Computed values

r2SCAN gives cesium copper fluoride (Cs4Cu3F10) in C2 (remark: without LO-TO splitting) a highest Γ-point phonon frequency of 480 cm^-1.

r²SCAN+rVV10 gives SnOF2 in Pca2_1 (remark: without LO-TO splitting) a highest Γ-point phonon frequency of 684 cm^-1.

r2SCAN predicts that scandium bismuth sulfide (Sc4BiS2) in Cmcm (remark: without LO-TO splitting) has a highest Γ-point phonon frequency of 390 cm^-1.

r2SCAN predicts that barium gallium fluoride (Ba2GaF8) in P-1 (remark: has imaginary modes; without LO-TO splitting) has a highest Γ-point phonon frequency of 529 cm^-1.

r2SCAN gives Ca3N2 in Ia-3 (remark: without LO-TO splitting) a highest Γ-point phonon frequency of 478 cm^-1.

r²SCAN+rVV10 gives ordered CaSe0.75S0.25 in P4/mmm (remark: without LO-TO splitting) a highest Γ-point phonon frequency of 269 cm^-1.

r2SCAN gives ScSbO3 in R3m (remark: without LO-TO splitting) a highest Γ-point phonon frequency of 669 cm^-1.

r2SCAN predicts that CuCl-IV (remark: without LO-TO splitting) has a highest Γ-point phonon frequency of 257 cm^-1. When CuCl (F-43m) is measured, the highest zone-centre phonon is 173 cm⁻¹ (single crystal, 80 K, Raman).

r2SCAN gives GeF3 in R-3 (remark: without LO-TO splitting) a highest Γ-point phonon frequency of 616 cm^-1.

r²SCAN+rVV10 gives potassium manganese telluride (K2MnTe2) in Ibam (remark: without LO-TO splitting) a highest Γ-point phonon frequency of 201 cm^-1.

r²SCAN+U gives barium yttrium tungsten oxide (Ba2YWO6) in P4_2/m (remark: without LO-TO splitting) a highest Γ-point phonon frequency of 813 cm^-1.

r2SCAN gives aphthitalite (K1.5Na0.5SO4) (remark: without LO-TO splitting) a highest Γ-point phonon frequency of 1208 cm^-1.

r2SCAN gives Ba2Si5N8 in Pmn2_1 (remark: without LO-TO splitting) a highest Γ-point phonon frequency of 1146 cm^-1.

r2SCAN gives NiAs-type MnSe in P6_3/mmc (remark: without LO-TO splitting) a highest Γ-point phonon frequency of 217 cm^-1.

r2SCAN gives Ba2O5S in C2/m (remark: without LO-TO splitting) a highest Γ-point phonon frequency of 1140 cm^-1.

r2SCAN predicts that intermetallic MoRu7 in P-6m2 (remark: without LO-TO splitting) has a highest Γ-point phonon frequency of 246 cm^-1.

r2SCAN predicts that YSrSi4N7 in P6_3mc (remark: has imaginary modes; without LO-TO splitting) has a highest Γ-point phonon frequency of 1064 cm^-1.

r2SCAN predicts that double perovskite ScBa2SbO6 (remark: without LO-TO splitting) has a highest Γ-point phonon frequency of 748 cm^-1.

r2SCAN predicts that ThZr2F12 in C2/m (remark: without LO-TO splitting) has a highest Γ-point phonon frequency of 624 cm^-1.

r²SCAN+rVV10 predicts that ordered TlTe0.5S1.5 in Pnma (remark: without LO-TO splitting) has a highest Γ-point phonon frequency of 346 cm^-1. In experiments on it, the highest zone-centre phonon is 342 cm⁻¹ (far-infrared spectroscopy).

r²SCAN+U gives MnW3(PO4)6 in R3 (remark: has imaginary modes; without LO-TO splitting) a highest Γ-point phonon frequency of 1271 cm^-1.

r2SCAN gives ordered W0.5Mo0.5O3 in R3m (remark: has imaginary modes; without LO-TO splitting) a highest Γ-point phonon frequency of 1061 cm^-1.

r²SCAN+rVV10 predicts that ordered Hf0.75Zr0.25S2 in R-3m (remark: without LO-TO splitting) has a highest Γ-point phonon frequency of 337 cm^-1.

r²SCAN+rVV10 gives C12H8MnN10 in P-1 (remark: without LO-TO splitting) a highest Γ-point phonon frequency of 3200 cm^-1.

r2SCAN gives La2S3O12 in C2/c (remark: without LO-TO splitting) a highest Γ-point phonon frequency of 1277 cm^-1.

r²SCAN+rVV10 predicts that Ba2InP2 in Cmc21 (remark: has imaginary modes; without LO-TO splitting) has a highest Γ-point phonon frequency of 269 cm^-1.

r2SCAN gives strontium iridium fluoride (SrIrF6) in R-3 (remark: without LO-TO splitting) a highest Γ-point phonon frequency of 622 cm^-1.

r²SCAN+rVV10 predicts that Na2IrO6H6 in P-1 (remark: has imaginary modes; without LO-TO splitting) has a highest Γ-point phonon frequency of 3730 cm^-1.

r2SCAN predicts that Sr2Pd2Al in Fdd2 (remark: without LO-TO splitting) has a highest Γ-point phonon frequency of 309 cm^-1.

r²SCAN+U gives magnesium iron oxide (MgFe2O5) in Cmcm (remark: without LO-TO splitting) a highest Γ-point phonon frequency of 718 cm^-1.

r2SCAN gives SrNbAsO6 in P312 (remark: without LO-TO splitting) a highest Γ-point phonon frequency of 747 cm^-1.

r2SCAN gives CaGaF5 in C2/c (remark: without LO-TO splitting) a highest Γ-point phonon frequency of 620 cm^-1.